Formula	Space group	Theory	Remark	Maximum zone-center phonon frequency (no LO-TO splitting) [cm^-1]	experiment
Al₂GaMg₂	P2/m	DFT (PBEsol)	without LO-TO splitting	331	-
CaCuAs	I41md	DFT (PBEsol)	without LO-TO splitting	248	-
NiScMg	P6̄2m	MACE-MPA-0 (machine-learned potential)	without LO-TO splitting	292	-
CuPd₈Ge₂	Immm	DFT (PBEsol)	without LO-TO splitting	220	-
BiPd₄Pt	C2/m	PET-MAD-S 1.6 (machine-learned potential)	without LO-TO splitting	175	-
Pt₄Rh	I4/m	SevenNet-l3i5 (machine-learned potential)	without LO-TO splitting	145	-
ZrGd₂O₅	Cmcm	rigid-ion Morse (force field)	without LO-TO splitting	795	-
ordered In₀.₆Ga₀.₄As	C2	DFT (PBEsol)	without LO-TO splitting	249	In0.6Ga0.4As (alloy, F-43m): highest zone-centre phonon = 255 cm⁻¹ (far-infrared reflectivity)
ordered AlP₀.₇₅As₀.₂₅	P3m1	PET-OMat-S+D3(BJ) (machine-learned potential)	without LO-TO splitting	462	-
YRh2GaSi	P4/nmm	DFT (PBEsol)	without LO-TO splitting	434	-
ZnZr₂Si	Amm2	DFT (PBEsol)	without LO-TO splitting	363	-
TaTi₅	P6̄2m	PET-OMat-S (machine-learned potential)	without LO-TO splitting	262	-
ordered Cd₀.₆Zn₀.₄Se₀.₄Te₀.₆	R3m	DFT (PBEsol)	without LO-TO splitting	217	-
MnTa₄Si	P4/mcc	DFT (PBEsol)	without LO-TO splitting	429	-
GaPd₂MgSr	I4̄m2	PET-OMat-S (machine-learned potential)	without LO-TO splitting	251	-
In₆La₅Sr	Immm	DFT (PBEsol)	without LO-TO splitting	143	-
WTa₂N₃	P6̄m2	PET-OMat-S (machine-learned potential)	without LO-TO splitting	589	-
Ti₃N	R3̄c	PET-MAD-S 1.6 (machine-learned potential)	without LO-TO splitting	555	-
Ga₂Ni₂Sr	P4/nmm	SevenNet-l3i5 (machine-learned potential)	without LO-TO splitting	212	-
Ru₃MoV₂	P4/mmm	MACE-MPA-0 (machine-learned potential)	without LO-TO splitting	266	-
Sb₂SSe₂	R3m	PET-OMat-S+D3(BJ) (machine-learned potential)	without LO-TO splitting	253	-
GaCuZr₄	P4/mcc	MACE-MPA-0 (machine-learned potential)	without LO-TO splitting	181	-
Ni₄TaP₂	P4₂/mnm	MACE-MPA-0 (machine-learned potential)	without LO-TO splitting	397	-
In₃Ti	I4/mmm	DFT (PBEsol)	without LO-TO splitting	196	-